Bi4Ta2O11 [P-1, No. 2], Ge atom occupying a Bi lattice site (site 3 of 4), substitution level 1/8 by hybrid DFT (HSE06) (remark: doubtful) => calculated largest energy gap near the Fermi level 2.005 eV
Cd2Zn2SeTe3 [C2], S substituting for Te (site 1 of 2), 1 in 12 by DFT (PBEsol) => calculated largest energy gap near the Fermi level 0.719 eV, calculated occupied-unoccupied gap 0.719 eV
Li2BaTiO4 [I-42m, No. 121], neutral O-site vacancy, 32 atoms per supercell by DD-r2SCANH => calculated largest energy gap near the Fermi level 3.655 eV, calculated occupied-unoccupied gap 3.615 eV
ZrGeSiN4 [I2_12_12_1, No. 24], neutral Li in an interstitial position, 28 atoms per supercell by hybrid DFT (HSE06) => calculated largest energy gap near the Fermi level 3.463 eV, calculated occupied-unoccupied gap 0.000 eV
CsMg2Cd2As3 [Pmmm, No. 47], In atom occupying a Cd lattice site, substitution level 1/8 by DFT (PBEsol) => calculated largest energy gap near the Fermi level 0.215 eV, calculated occupied-unoccupied gap 0.000 eV
rutile TiO2 by Hartree-Fock => calculated largest energy gap near the Fermi level 12.59 eV, calculated occupied-unoccupied gap 12.59 eV [experiment: band gap = 3.05 eV (rutile)]
beta-GaN by DSH => calculated largest energy gap near the Fermi level 3.493 eV, calculated occupied-unoccupied gap 3.493 eV [experiment: band gap = 3.3 eV (zincblende, 0 K)]
ScPbIO6 [P312, No. 149] by DD-r2SCANH => calculated largest energy gap near the Fermi level 4.135 eV, calculated occupied-unoccupied gap 4.135 eV
HfVO4 [P2/c, No. 13] by hybrid DFT (HSE06) (remark: doubtful) => calculated largest energy gap near the Fermi level 2.494 eV
SiSe2 [Ibam, No. 72], Sn atom occupying a Si lattice site, Sn doping level: 10% by HISS+SOC => calculated largest energy gap near the Fermi level 3.076 eV, calculated occupied-unoccupied gap 3.076 eV [experiment: undoped SiSe2 (phase not stated): band gap = 2.4 eV]
CsMnBiCl6 [P312, No. 149], neutral Cl interstitial, 27 atoms per supercell by DD-r2SCANH (remark: doubtful) => calculated largest energy gap near the Fermi level 3.224 eV
tetragonal YOCl [P4/nmm, No. 129], N atom occupying an O lattice site, substitution level 1/8 by HSE06@PBE => calculated largest energy gap near the Fermi level 3.619 eV, calculated occupied-unoccupied gap 1.950 eV, total spin moment per cell 1 μ_B, largest atomic spin magnetic moment 0.255 μ_B